| Compound | Space group | Case | Method | Atomic volume [A^3/atom] | measured |
|---|---|---|---|---|---|
| KInTe₂ | No. 140 | - | PET-MAD-S 1.6 (machine-learned potential) | 35 | volume = 33.78 Å³/atom (296 K, diffraction) |
| CuCdInO₃ | No. 156 | under 20 GPa | DFT-PBEsol | 11 | - |
| InGaAl₃P₅ | No. 44 | - | DFT-PBEsol | 21 | - |
| Ca₂CoAg | No. 123 | (001)-plane biaxial strain: -1% | revPBE | 23 | - |
| Be₂ZnF₆ | No. 21 | (001)-plane biaxial strain: +0.8% | DFT-r2SCAN | 15 | - |
| RuAl | P-6m2 | - | SevenNet-l3i5 (machine-learned potential) | 14 | RuAl (Pm-3m): volume = 13.39 Å³/atom (diffraction) |
| SnS2 | I4/m | +0.75% uniaxial strain along [001] | SevenNet-0 (machine-learned potential) | 28 | - |
| willemite-II Si3N4 | I-43d | -1% uniaxial strain along [111] | GFN1-xTB (tight binding) | 10 | unstrained Si3N4 (P63/m): volume = 10.39 Å³/atom (200 K, diffraction) |
| Hf₂ZrSiO₈ | No. 65 | - | DFT-r2SCAN | 11 | - |
| InGaO₃ | No. 161 | - | revPBE | 12 | InGaO3 (P63/mmc): volume = 11.42 Å³/atom (diffraction) |
| ordered CdS₀.₆Te₀.₄ | No. 119 | - | PET-OMat-S (machine-learned potential) | 30 | - |
| TiSiO₄ | No. 65 | (001)-plane biaxial strain: -0.75% | PET-MAD-S 1.6+D3(BJ) (machine-learned potential) | 9 | - |
| GeHfO₃ | No. 221 | - | LAK | 14 | - |
| MgZnP₂C₂ | No. 25 | - | DFT-r2SCAN | 16 | - |
| Ag₃AuCu₂Sn₂ | No. 38 | (001)-plane biaxial strain: -0.75% | PET-OMat-S (machine-learned potential) | 18 | - |
| BaTiNi₂Sb₂ | No. 160 | uniaxial strain ∥ [0001]: +2% | MACE-MPA-0 (machine-learned potential) | 23 | - |